First-principles data

Q: What does PBE+D3(BJ) give for Bi incorporated on the Se sublattice (site 1 of 2) in SnSSe in P3m1 (site fraction 1/8) (remark: doubtful)?
A: The substitution energy is 1.20 eV.

Q: What does DFT (PBE) give for the Al₃P₂As (010) surface in Imm2 (thickness t = 5.9 Å)?
A: The ionization energy is 5.35 eV.

Task: estimate the HSE06@PBE result for Bi₂SSe₂ in R3̄m.
Answer: computed smallest direct gap 0.498 eV

Task: estimate the DFT (PBEsol) result for TiVWNbO₈ in Pmmm.
Answer: net magnetic moment 0.19 μB/atom

Q: What does DFT (PBEsol) give for a thin (100)-oriented layer of ordered Sc₀.₆In₀.₄N (approximately 9 Å thick, {211} in cubic notation, with yttrium replacing the outermost scandium)?
A: The mean distance to the nearest neighbour is 2.145 Å, the height between the outermost atoms is 8.212 Å and the distance from a replaced site to the nearest atom of the rest of the film is 2.141 Å.

Task: estimate the LAK result for a neutral Si vacancy (8-fold site) in C49 titanium disilicide (supercell of 30 atoms, under silicon-rich conditions) (remark: doubtful: it includes the strain energy of another functional's geometry).
Answer: formation energy 1.13 eV

Q: What does PBE+D3(BJ) give for the half-Heusler MgCuBi (110) surface (thickness t = 11.2 Å)?
A: The density of states within about 0.2 eV of the Fermi level is 0.211 states/eV per atom.

Q: What does DFT (PBEsol) give for the L10 CoPt (110) surface (thickness t = 5.6 Å)?
A: The surface energy is 2.65 J/m2.

Q: What does r2SCAN meta-GGA give for neutral interstitial S in zirconium sulfocarbide MAX phase (32-atom supercell, elemental reference states)?
A: The formation energy is 4.99 eV.

Task: estimate the HSE06@PBE result for C substituting for N (site 2 of 2) in β-Si3N4 in P63/m (1 in 16).
Answer: computed widest gap near the Fermi level 3.142 eV, computed gap between filled and empty levels 1.913 eV, net spin moment of the cell 1 μB and largest spin moment on one atom 0.226 μB
In the lab, undoped Si3N4 (amorphous) shows a band gap of 5.0 eV (approximate value).

Q: What does DFT (PBE) give for the rhombohedral lithium metaniobate (112̄0) surface in R3c (thickness t = 7.7 Å)?
A: The computed band gap is 2.63 eV.
Experiment gives bulk LiNbO3 (R3c) an optical gap of 3.83 eV (optical absorption).

Task: estimate the r2SCAN meta-GGA result for the BaSrCuO₃ (100) surface in Pmmn (thickness t = 7.4 Å) (remark: doubtful).
Answer: work function 2.39 eV

Task: estimate the PET-OMAD-S (machine-learned potential) result for In3Ga3P3SbAs2 in Cm.
Answer: volume 24.9 Å³/atom

Q: What does AM05 give for a neutral Ge vacancy (site 1 of 2) in Pt2Ge in P31m (27-atom cell, Pt-rich) (remark: doubtful: it includes the strain energy of another functional's geometry)?
A: The formation energy is 1.91 eV.

Q: What does DFT (PBE) give for Ti incorporated on the Ta sublattice in lutetium orthotantalate in P2/c (site fraction 1/4)?
A: The lattice constant a is 5.012 Å, the lattice constant b is 5.692 Å, the lattice constant c is 5.244 Å, the mean distance from the doped site to its 6 nearest neighbours is 2.010 Å and the change in volume per atom is -1.112 %.

Q: What does r2SCAN meta-GGA give for the (100) surface of Ag2NiSn in Pmn21 (4.6 Å film)?
A: The work function is 4.33 eV.